We ran GGA-PBE on KAuS5 (Ibam) (remark: doubtful: the differences between the cells may be largely numerical noise or rounding) and found that its directionally averaged hole effective mass (harmonic mean) is 1.779 m₀.

When Ge1 Si5 (Pmma, No. 51) is calculated with GGA-PBEsol, the volume per atom is 20.5 Å^3/atom.

When MgCo6Ge6 (P6/mmm) (+3.6% uniaxial strain along [11-20], other dimensions held) is calculated with PET-OMAD-S (machine-learned potential), the elastic strain energy is 13.00 meV atom⁻¹ and the uniaxial stress (+ tensile, − compressive) is 8.802 GPa.

We ran r²SCAN on Cd1 S3 Zn2 (P3m1, No. 156) (-2.4% uniaxial strain along [1-100]) and found that its volume per atom is 21.2 Å^3/atom.

Experimentally, unstrained CdCr2S4 (normal cubic spinel, Fd-3m) has an ordered moment of 3 μB (single crystal, for Cr, 2 K, SQUID magnetometry). When spinel cadmium thiochromite (Fd-3m, No. 227) (+0.5% biaxial strain in the (001) plane) is calculated with GGA-PBE, the maximum local spin moment is 2.723 μ_B, the elastic strain energy is 0.292 meV atom⁻¹ and the half-trace of the in-plane stress tensor (compression negative) is 0.480 GPa.

When InN (P63mc) is measured, the band gap is 0.7 eV (300 K, direct). When indium mononitride is calculated with HSE06, the computed Eg is 0.57 eV.

When unstrained Cu2 Mg1 (Fd-3m) is measured, the volume is 14.42 Å³/atom (diffraction). We ran PET-MAD-S 1.6 (machine-learned potential) on Cu2 Mg1 (I4/mmm, No. 139) (-1.5% uniaxial strain along [100]) and found that its volume per atom is 13.8 Å^3/atom.

When Co3 Fe1 Ni3 Pd1 (P-4m2, No. 115) is calculated with EAM (force field) (remark: without LO-TO splitting), the maximum zone-center phonon frequency (no LO-TO splitting) is 299 cm^-1.

When Ag1 Ga1 S1 Se1 (P1, No. 1) (P1 order with 67% unlike pairs) is calculated with RPBE, the volume per atom is 25.6 Å^3/atom.

We ran r²SCAN on Co1 Na2 O6 S2 (C2/m, No. 12) and found that its net spin moment is 0.00 Bohr magnetons per atom.

When rhombohedral BiAlO3 (R3c) is calculated with GGA-PBEsol, the volume per atom is 11.1 Å^3/atom.

When Cr1 O6 Te1 (P4mm, No. 99) (at 5 GPa) is calculated with rev-vdW-DF2 (remark: doubtful), the DOS near EF (about ±0.2 eV) is 0.119 states/eV per atom.

When TaSbS5 (I4mm) is calculated with GGA-PBE, the theoretical density is 3.174 g/cm^3, the nearest-neighbor distance averaged over all atoms is 2.359 angstrom, the unit cell dimension a is 6.722 angstrom, the unit cell dimension c is 10.72 angstrom and the average nearest-neighbor distance at the 2-coordinate S site is 2.490 angstrom.

When kieserite-type H2CoSeO5 (-3% biaxial strain in the (001) plane, other dimensions held) is calculated with PET-OMat-S (machine-learned potential), the elastic strain energy is 9.747 meV atom⁻¹ and the half-trace of the in-plane stress tensor (compression negative) is -4.955 GPa.

When unstrained AgCl (Fm-3m) is measured, the band gap is 3.27 eV (indirect). We ran HSE06@PBE on rock-salt AgCl (Fm-3m) (-3% biaxial strain in the (110) plane) and found that its computed Eg is 2.21 eV.

When lanthanum lutetium oxide (P3m1, No. 156) (+2.4% biaxial strain in the (0001) plane, other dimensions held) is calculated with MACE-MPA-0 (machine-learned potential), the frequency of the lowest Γ-point optical mode (negative values denote imaginary frequencies) is 74.19 cm^-1.

Experiment gives Bi2Te3 (tetradymite type, R-3m) at ambient pressure a = 4.386 Å. Experiment gives Bi2Te3 (tetradymite, R-3m) at ambient pressure a density of 7.73 g/cm³. We ran PBE+D3(BJ) on Bi2Te3 (R-3m) (at 4.5 GPa) and found that its unit cell dimension a is 4.262 angstrom, its unit cell dimension c is 29.37 angstrom, its theoretical density is 8.633 g/cm^3, its nearest-neighbor distance averaged over all atoms is 3.048 angstrom and its average nearest-neighbor distance at the 6-coordinate Bi site is 3.092 angstrom.

When TiTa2NbC4 (C2/m) (+1% uniaxial strain along [100]) is calculated with r²SCAN, the unit cell dimension a is 10.51 angstrom, the b is 3.135 angstrom, the unit cell dimension c is 5.431 angstrom, the theoretical density is 10.38 g/cm^3, the nearest-neighbor distance averaged over all atoms is 2.204 angstrom and the smallest first-neighbour distance of carbon is 2.193 angstrom.

We ran PBE+D3(BJ) on Pt1 S1 Se3 V1 (P3m1, No. 156) (+1.6% biaxial strain in the (0001) plane) and found that its computed Eg is 0.00 eV.

We ran MACE-MPA-0+D3(BJ) (machine-learned potential) on Al1 Ga2 Lu1 O6 (Cm, No. 8) and found that its polycrystalline shear modulus in the Voigt-Reuss-Hill approximation is 74.42 GPa and its Hill Young's modulus EH is 191.1 GPa.

As measured, unstrained Cu2 K1 Se4 V1 (Ama2) has a volume of 24.37 Å³/atom (293 K, diffraction). When Cu2 K1 Se4 V1 (Ama2, No. 40) (-3% biaxial strain in the (100) plane) is calculated with GGA-PBE, the volume per atom is 24.8 Å^3/atom.

When Zn2GeSiN4 (Pc) is calculated with GGA-PBE (remark: doubtful), the E_form is -0.48 eV per atom.

We ran PBE+D3(BJ) on Re1 S8 V2 W1 (P-6m2, No. 187) (+1.5% shear strain between [1-100] and [0001]) and found that its net spin moment is 0.12 Bohr magnetons per atom.

When LiCaGaAs2 (P3m1) (-1.2% biaxial strain in the (0001) plane) is calculated with GGA-PBE, the volume per atom is 21.6 Å^3/atom.

When ordered Sc0.5Al0.5N (P3m1, No. 156) is calculated with GGA-PBEsol (remark: doubtful), the electron effective mass is 1.13 m₀.

When a two-dimensional (2D) nanosheet of gallium monotelluride (+1% uniaxial strain in its plane, at right angles to a shortest lattice vector) is calculated with PBE+D3(BJ), the elastic strain energy is 0.624 meV atom⁻¹ and the in-plane uniaxial stress (+ tensile, − compressive) is 0.568 N/m.

When Cd2 Mg2 Se1 Te3 (Fmm2, No. 42) (+2.4% biaxial strain in the (001) plane, other dimensions held) is calculated with GGA-PBEsol, the computed Eg is 1.19 eV.

We ran optB88-vdW on P2 Pb1 Si1 (P3m1, No. 156) (-1.5% biaxial strain in the (0001) plane, other dimensions held) and found that its computed Eg is 0.00 eV.

We ran SevenNet-0 (machine-learned potential) on Co1 Ni2 Pt2 Si4 (P3m1, No. 156) (+0.5% uniaxial strain along [0001]) and found that its elastic strain energy is 0.181 meV atom⁻¹ and its uniaxial stress (+ tensile, − compressive) is 0.795 GPa.

We ran BLYP on Pb3HfTi2O9 (Cmmm) (at 8 GPa) and found that its directionally averaged hole effective mass (harmonic mean) is 0.492 m₀.

We ran MACE-MPA-0 (machine-learned potential) on C5 Nb2 Ta1 W3 (Cm, No. 8) (-2% biaxial strain in the (010) plane) and found that its volume per atom is 11.6 Å^3/atom.

When CrO (P42/mmc) (-0.8% biaxial strain in the (001) plane) is calculated with CHGNet 0.3.0 (machine-learned potential), the volume per atom is 12.6 Å^3/atom.